Computed values

LDA run on perovskite BaTiO3 with 1 Al for Ti and 1 Ta for Ti in 8 formula units, lowest arrangement found, stress-free, space group Cm, pseudocubic axes a ≤ b ≤ c (remark: not checked against measurements) finished: lattice constant a = 3.943 Å, lattice constant b = 3.948 Å, lattice constant c = 3.948 Å, volume per formula unit = 61.47 Å³, mean bond angle at the anions that join octahedra = 176.5 degrees
PBEsol run on ZnO in the flat-layer P6_3/mmc-type hexagonal structure (planarity imposed), 41.7% of cation sites occupied by Cd, stress-free, Zn28Cd20O48 SQS supercell, one configuration (remark: not checked against measurements) finished: lattice constant a = 3.583 Å, lattice constant c = 4.629 Å
LDA run on layered hexagonal (held flat) GaN with Zn on 4.17% of the cation sites and O on 4.17% of the anion sites, stress-free, one quasi-random Ga46Zn2N46O2 cell (remark: not checked against measurements) finished: lattice constant a = 3.281 Å, lattice constant c = 4.674 Å
r2SCAN run on hexagonal Zr5CuBi3 (P63/mcm, #193) finished: lattice constant a = 8.780 Å, lattice constant c = 5.905 Å; vs experimental value: a = 8.871, c = 6.025 Å (293 K, diffraction)
PBEsol run on polar orthorhombic (Pca21) ZrO2, (011) film at -2% biaxial strain (remark: not checked against measurements) finished: lattice constant a = 5.152 Å, lattice constant b = 5.058 Å, lattice constant c = 5.062 Å
r2SCAN run on rs-GaN with 16.7 cation% Zn and 16.7 cation% Zr, stress-free, Ga32Zn8Zr8N48 SQS supercell, one configuration (remark: not checked against measurements) finished: lattice constant a = 4.325 Å
PBEsol run on wurtzite-structure Al0.67Sc0.33N with 33.3% of its cation sites occupied by Ga, stress-free, Sc16Al16Ga16N48 SQS supercell, one configuration finished: lattice constant a = 3.280 Å, lattice constant c = 5.099 Å
PBEsol run on anatase TiO2 with 2 Sc for Ti and 2 interstitial H in 8 formula units, lowest arrangement found, stress-free, space group P-1, the ideal anatase cell's axes a ≤ b (remark: not checked against measurements) finished: lattice constant a = 3.816 Å, lattice constant b = 3.820 Å, lattice constant c = 9.812 Å, volume per formula unit = 35.75 Å³, largest deviation of a cell angle from 90° = 1.0 degrees
r²SCAN+rVV10 run on wurtzite-structure AlN with 16.7% of its cation sites occupied by B, (0001) layer biaxially strained by -3%, one Al40B8N48 quasirandom cell, no configurational averaging (remark: not checked against measurements) finished: lattice constant a = 2.928 Å, lattice constant c = 4.941 Å
PBEsol run on rutile TiO2, (111) film clamped to the lattice of MoO2, space group C2/c, the ideal rutile cell's axes a ≤ b (remark: not checked against measurements) finished: lattice constant a = 4.722 Å, lattice constant b = 4.722 Å, lattice constant c = 2.919 Å, volume per formula unit = 32.49 Å³, largest deviation of a cell angle from 90° = 3.0 degrees
r²SCAN+rVV10 run on Mn-doped polar orthorhombic ZrO2 (Pca2₁) with Mn on 9.38% of cation sites and charge-compensating vacancies on 4.69% of O sites, stress-free, Zr29Mn3O61 SQS supercell, one configuration (remark: not checked against measurements; a more distorted form of the stress-free polar phase is lower) finished: lattice constant a = 5.219 Å, lattice constant b = 5.086 Å, lattice constant c = 5.092 Å
r²SCAN+rVV10 run on rock salt GaN with Ca on 12.5% of the cation sites and Ti on 12.5% of the cation sites, stress-free, one quasi-random Ga36Ca6Ti6N48 cell (remark: not checked against measurements) finished: lattice constant a = 4.401 Å
r²SCAN+rVV10 run on (Ca, Ta) co-doped layered hexagonal GaN with 33.3% Ca and 16.7% Ta on the cation sites, layers held flat, stress-free, Ga24Ca16Ta8N48 SQS supercell, one configuration (remark: not checked against measurements) finished: lattice constant a = 3.673 Å, lattice constant c = 4.512 Å
LDA run on AlN in the flat-layer P6_3/mmc-type hexagonal structure (planarity imposed), 16.7% of cation sites occupied by In, film constrained in plane to the (0001) net of the wurtzite phase, equibiaxial strain +3%, alloy modeled by one Al40In8N48 SQS (remark: not checked against measurements) finished: lattice constant a = 3.248 Å, lattice constant c = 4.428 Å
LDA run on KTaO3 with the perovskite structure, (001)-oriented film under +3% biaxial strain, Amm2 phase, pseudocubic axes with a ≤ b (remark: not checked against measurements) finished: lattice constant a = 4.076 Å, lattice constant b = 4.076 Å, lattice constant c = 3.901 Å, volume per formula unit = 64.81 Å³, mean bond angle at the anions that join octahedra = 172.4 degrees
LDA run on rutile TiO2, (111) epilayer, strain = 50% of the pseudomorphic value on IrO2, SG C2/m, ideal rutile axes a ≤ b (remark: not checked against measurements; its symmetry isn't settled) finished: lattice constant a = 4.530 Å, lattice constant b = 4.530 Å, lattice constant c = 2.938 Å, volume per formula unit = 30.14 Å³, largest deviation of a cell angle from 90° = 0.9 degrees